Simulation summary

Compound; Space group; Case; Theory; Remark; Result; expt.
NaCl-type ErP; -; -; GGA-PBEsol; not the ground state; "cell length a 5.555 angstrom; ρ 7.681 g/cm^3; average nearest-neighbor distance ⟨dNN⟩ 2.777 angstrom; minimum first-shell distance around Er 2.777 angstrom; distance from Er to its farthest first-shell neighbor 2.777 angstrom"; a = 5.595 Å, density = 7.472 g/cm³ (X-ray)
Ca6HfS8; Fm-3m; -; HSE; -; "cell length a 11.31 angstrom; ρ 3.099 g/cm^3; average nearest-neighbor distance ⟨dNN⟩ 2.707 angstrom; minimum first-shell distance around S 2.570 angstrom; distance from S to its farthest first-shell neighbor 2.840 angstrom"; -
monoclinic NbZrSe₄; P2/m, #10; [001] axis strained uniaxially by +1.5%; r2SCAN+rVV10; -; "cell length a 6.194 angstrom; lattice parameter b 3.615 angstrom; unit-cell parameter c 6.404 angstrom; ρ 5.791 g/cm^3; average nearest-neighbor distance ⟨dNN⟩ 2.632 angstrom; minimum first-shell distance around Zr 2.678 angstrom"; -
monoclinic Mg₂Be₄SeTe₅; Cm, #8; 1 GPa; r²SCAN; -; "cell length a 13.65 angstrom; lattice parameter b 4.089 angstrom; unit-cell parameter c 11.76 angstrom; ρ 4.506 g/cm^3; average nearest-neighbor distance ⟨dNN⟩ 2.424 angstrom; minimum first-shell distance around Te 2.394 angstrom"; -
rhombohedral Cu₇S₅SeTe; R3m, #160; 9 GPa; r²SCAN; -; "cell length a 3.523 angstrom; unit-cell parameter c 66.24 angstrom; ρ 5.679 g/cm^3; average nearest-neighbor distance ⟨dNN⟩ 2.198 angstrom; minimum first-shell distance around Te 2.488 angstrom; distance from Te to its farthest first-shell neighbor 2.488 angstrom"; -
tetragonal Au₂USi₂; I4/mmm, #139; -; GGA-PBEsol; -; "cell length a 4.147 angstrom; unit-cell parameter c 10.38 angstrom; ρ 12.81 g/cm^3; average nearest-neighbor distance ⟨dNN⟩ 2.552 angstrom"; a = 4.2, c = 10.26 Å (tetragonal ThCr2Si2 type, single crystal, 30 K, single-crystal neutron diffraction)
triclinic C₂₃H₆F₁₀O₂S₂; P1̄, #2; 1 GPa; rVV10; -; "cell length a 8.513 angstrom; lattice parameter b 9.364 angstrom; unit-cell parameter c 12.70 angstrom; ρ 2.050 g/cm^3; average nearest-neighbor distance ⟨dNN⟩ 1.323 angstrom; minimum first-shell distance around F 1.352 angstrom"; C23H6F10O2S2 (P-1): a = 8.852, b = 9.699, c = 13.129 Å (293 K, X-ray diffraction, on the paper's own axes)
trigonal Ti₆O; P3̄1c, #163; (0001) plane strained biaxially by +1%; r²SCAN; -; "cell length a 5.160 angstrom; unit-cell parameter c 9.411 angstrom; ρ 4.640 g/cm^3; average nearest-neighbor distance ⟨dNN⟩ 2.097 angstrom; minimum first-shell distance around O 2.097 angstrom; distance from O to its farthest first-shell neighbor 2.097 angstrom"; unstrained Ti6O (P-31c): a = 5.14, c = 9.48 Å (diffraction)